Formula & Symmetry & Theory & Remark & E_f [eV/atom] & measured \\
\hline
2H-TaS2 & #194 & PET-MAD-S 1.6 (machine-learned potential) & doubtful: it includes the strain energy of another functional's geometry & -1.2 & formation enthalpy = -354 kJ/mol (powder, Kubaschewski's thermochemical tables) \\
HfS3 & #11 & r²SCAN & doubtful: it includes the strain energy of another functional's geometry & -1.4 & - \\
SnO & #31 & DFT-LDA & - & -1.3 & SnO (P4/nmm): formation enthalpy = -285.8 kJ/mol (298 K) \\
LaCu2Ge2 & #139 & SevenNet-l3i5 (machine-learned potential) & - & -0.6 & - \\
SrCuO2 & Cmcm & DFT-LDA & - & -2.1 & - \\
KZn2Ga2 & #129 & GGA-PBE & - & 0.0 & - \\
ordered RbAuI2.5Cl0.5 & #8 & GGA-PBEsol & - & -0.9 & - \\
Fe4Pt5Ni7 & #35 & r²SCAN & - & -0.2 & - \\
ordered In0.2Ga0.8Sb & #160 & PBE+D3(BJ) & doubtful: it includes the strain energy of another functional's geometry & -0.1 & - \\
LaYRe4Si2C2 & Amm2 & PW91 & doubtful: it includes the strain energy of another functional's geometry & -0.5 & - \\
Al6As2PSb3 & Pmm2 & PET-OMat-S (machine-learned potential) & - & -0.3 & - \\
Zr2PbSiO8 & #119 & GGA-PBE & doubtful: it includes the strain energy of another functional's geometry & -2.4 & - \\
Cs4BiNbBr4Cl8 & #12 & r²SCAN & - & -1.8 & - \\
WCrN2 & #146 & GGA-PBE & doubtful: it includes the strain energy of another functional's geometry & -0.5 & - \\
La2OSe2 & P21/c & PBE+D3(BJ) & doubtful: it includes the strain energy of another functional's geometry & -2.7 & - \\
In2Ga2AsN3 & #6 & r²SCAN & doubtful: it includes the strain energy of another functional's geometry & -0.1 & - \\